{"compound": "IrPtRh6", "space_group": "P4/mmm, No. 123", "system": "(1,1) superlattice", "method": "PBEsol", "volume [Å^3/atom]": 14}
{"compound": "CdNb2Ti", "space_group": "P42/mmc, No. 131", "method": "r²SCAN", "volume [Å^3/atom]": 18}
{"compound": "MnNiSe2", "space_group": "P-4m2, No. 115", "method": "r2SCAN+rVV10", "volume [Å^3/atom]": 18}
{"compound": "LiNaS4Ti2", "space_group": "P21/m, No. 11", "system": "(2,2) superlattice", "method": "SevenNet-l3i5 (machine-learned potential)", "volume [Å^3/atom]": 17}
{"compound": "Zr4S5Se2Te", "space_group": "P3m1", "method": "rev-vdW-DF2", "volume [Å^3/atom]": 24}
{"compound": "LiYbAg2SbP", "space_group": "P3m1", "system": "1 + 1 superlattice", "method": "r²SCAN", "volume [Å^3/atom]": 20}
{"compound": "MgPbSeTe", "space_group": "P63mc, No. 186", "method": "r²SCAN", "volume [Å^3/atom]": 32}
{"compound": "CuHf", "space_group": "P4/nmm, No. 129", "method": "PET-OMAD-S (machine-learned potential)", "volume [Å^3/atom]": 16}
{"compound": "AsCu3S4", "space_group": "P-43m, No. 215", "measured": "AsCu3S4 (Pmn21): volume 18.37 Å³/atom (diffraction)", "method": "PBEsol", "volume [Å^3/atom]": 18}
{"compound": "SnSi2Ge2C", "space_group": "Pm", "system": "1 + 1 superlattice", "method": "r²SCAN", "volume [Å^3/atom]": 19}
{"compound": "cubic CaO3Si perovskite", "measured": "CaO3Si (P-1): volume 13.23 Å³/atom (diffraction)", "method": "rigid-ion Morse (force field)", "volume [Å^3/atom]": 10}
{"compound": "AlBBi4In4P2", "space_group": "C222, No. 21", "system": "(1,1) superlattice", "method": "PBEsol", "volume [Å^3/atom]": 29}